Computed values

Formula & Symmetry & Case & Theory & Remark & Result & experimental value \\
\hline
CuHf & Cm & - & DFT-PBEsol & - & D(E) averaged from about 0.2 eV below to about 0.2 eV above E$_{F}$ 0.850 states/eV per atom & - \\
Co$_{3}$CuNi & R3m & -1.6% axial strain in the [0001] direction & DFT-PBEsol & - & D(E) averaged from about 0.2 eV below to about 0.2 eV above E$_{F}$ 0.902 states/eV per atom; spin polarisation of the electronic states near the Fermi level -65.60 %; maximum local spin moment 1.697 μ_B; strain energy E$_{s}$ 3.622 meV/atom & - \\
beta-AuSe & C2/m & starting from C2/m structure 1 & PBE+D3(BJ) & - & D(E) averaged from about 0.2 eV below to about 0.2 eV above E$_{F}$ 0.188 states/eV per atom & - \\
TaVSe5 & I4mm & at 2 GPa & DFT-PBE & - & D(E) averaged from about 0.2 eV below to about 0.2 eV above E$_{F}$ 0.638 states/eV per atom & - \\
Au$_{3}$CuSn$_{4}$ & C2/m & - & optB88-vdW & - & D(E) averaged from about 0.2 eV below to about 0.2 eV above E$_{F}$ 0.354 states/eV per atom & - \\
Ag2CuSn & Pm & +2.4% biaxial strain in the (001) plane & optB88-vdW & - & D(E) averaged from about 0.2 eV below to about 0.2 eV above E$_{F}$ 0.275 states/eV per atom & - \\
Ge$_{4}$Ru$_{3}$Si & P3m1 & biaxially strained by -1.5% in the (0001) plane & DFT-r2SCAN & - & D(E) averaged from about 0.2 eV below to about 0.2 eV above E$_{F}$ 0.695 states/eV per atom; strain energy E$_{s}$ 4.393 meV/atom; mean biaxial stress (tension positive) -2.466 GPa & - \\
BiGeMgP & R3m & at 8 GPa & revPBE & doubtful & D(E) averaged from about 0.2 eV below to about 0.2 eV above E$_{F}$ 0.305 states/eV per atom & - \\
L10 FePd & P4/mmm & - & DFT-PBE & - & D(E) averaged from about 0.2 eV below to about 0.2 eV above E$_{F}$ 0.621 states/eV per atom; Fermi velocity averaged over the Fermi surface 4.823 10⁵ m/s; spin polarisation of the electronic states near the Fermi level -57.23 %; maximum local spin moment 2.872 μ_B & ordered moment = 3.01 μB (for Fe, extrapolated from room temperature to 0 K, by neutron diffraction) \\
Co$_{6}$MnPt & P4/mmm & - & DFT-PBEsol & doubtful & D(E) averaged from about 0.2 eV below to about 0.2 eV above E$_{F}$ 1.135 states/eV per atom; spin polarisation of the electronic states near the Fermi level -54.09 %; maximum local spin moment 2.493 μ_B & - \\
Al$_{5}$CoW$_{2}$ & P4/mmm & +1.5% strain along the [100] axis, no transverse cell relaxation & LAK & - & D(E) averaged from about 0.2 eV below to about 0.2 eV above E$_{F}$ 0.259 states/eV per atom; spin polarisation of the electronic states near the Fermi level -62.11 %; maximum local spin moment 1.860 μ_B & - \\
C$_{4}$Hf$_{2}$MoTi & C2/m & - & DFT-r2SCAN & - & D(E) averaged from about 0.2 eV below to about 0.2 eV above E$_{F}$ 0.334 states/eV per atom & - \\
ZrPd3Si3Ge & Pm & - & PW91 & - & D(E) averaged from about 0.2 eV below to about 0.2 eV above E$_{F}$ 0.383 states/eV per atom & - \\
HfZr3N4 & Pm-3m & on the lattice of HfTi3N4 & DFT-PBEsol & - & D(E) averaged from about 0.2 eV below to about 0.2 eV above E$_{F}$ 0.268 states/eV per atom; arithmetic mean of the Voigt and Reuss shear moduli 236.7 GPa; modulus of elasticity (Hill average) 617.9 GPa; elastic tensor component C$_{11}$ 1210 GPa; elastic tensor component C$_{12}$ 186.7 GPa; elastic tensor component C$_{44}$ 133.0 GPa & - \\
Cr3Te4 & - & sheet & RPBE & - & D(E) averaged from about 0.2 eV below to about 0.2 eV above E$_{F}$ 0.495 states/eV per atom; spin polarisation of the electronic states near the Fermi level 94.48 %; maximum local spin moment 3.647 μ_B & - \\
IrPt2PdSi4 & Pm & +2% biaxial strain in the (001) plane & LAK & - & D(E) averaged from about 0.2 eV below to about 0.2 eV above E$_{F}$ 0.224 states/eV per atom & - \\
Ni$_{3}$PdSi$_{4}$ & Pm & +2.4% axial strain in the [001] direction & DFT-PBEsol & - & D(E) averaged from about 0.2 eV below to about 0.2 eV above E$_{F}$ 0.289 states/eV per atom; strain energy E$_{s}$ 3.663 meV/atom; longitudinal stress in uniaxial tension (+) or compression (−) 3.793 GPa & - \\
ordered Ge$_{0.5}$Si$_{0.5}$P & Cm & biaxially strained by +4.5% in the (010) plane & SCAN & - & D(E) averaged from about 0.2 eV below to about 0.2 eV above E$_{F}$ 0.199 states/eV per atom; Fermi velocity averaged over the Fermi surface 12.45 10⁵ m/s & - \\
C$_{3}$Si$_{5}$ & Pm & - & DFT-PBE & - & D(E) averaged from about 0.2 eV below to about 0.2 eV above E$_{F}$ 0.136 states/eV per atom & - \\
rutile O$_{2}$V & - & - & DFT-PBEsol & - & D(E) averaged from about 0.2 eV below to about 0.2 eV above E$_{F}$ 0.502 states/eV per atom; spin polarisation of the electronic states near the Fermi level 82.17 %; arithmetic mean of the Voigt and Reuss shear moduli 119.4 GPa; modulus of elasticity (Hill average) 308.8 GPa; elastic tensor component C$_{11}$ 328.5 GPa; elastic tensor component C$_{12}$ 243.2 GPa & - \\
As$_{2}$Sb$_{2}$Zn$_{4}$Zr & P4/mmm & - & DFT-PBEsol & - & D(E) averaged from about 0.2 eV below to about 0.2 eV above E$_{F}$ 0.294 states/eV per atom & - \\
CoFe & R-3m & - & DFT-r2SCAN & - & D(E) averaged from about 0.2 eV below to about 0.2 eV above E$_{F}$ 0.767 states/eV per atom; Fermi velocity averaged over the Fermi surface 3.580 10⁵ m/s; spin polarisation of the electronic states near the Fermi level -67.22 %; maximum local spin moment 2.784 μ_B & CoFe (Pm-3m): ordered moment = 2.9 μB (for Fe, ordered alloy, neutron diffraction and magnetometer) \\
NiSi$_{2}$Zr & Pmn2$_{1}$ & - & DFT-PBEsol & - & D(E) averaged from about 0.2 eV below to about 0.2 eV above E$_{F}$ 0.284 states/eV per atom & - \\
Ga$_{3}$N$_{2}$Sb & P3m1 & biaxially strained by +0.75% in the (0001) plane & DFT (LDA) & doubtful: the k-mesh, or the interpolation on it, may be too coarse & D(E) averaged from about 0.2 eV below to about 0.2 eV above E$_{F}$ 0.187 states/eV per atom & - \\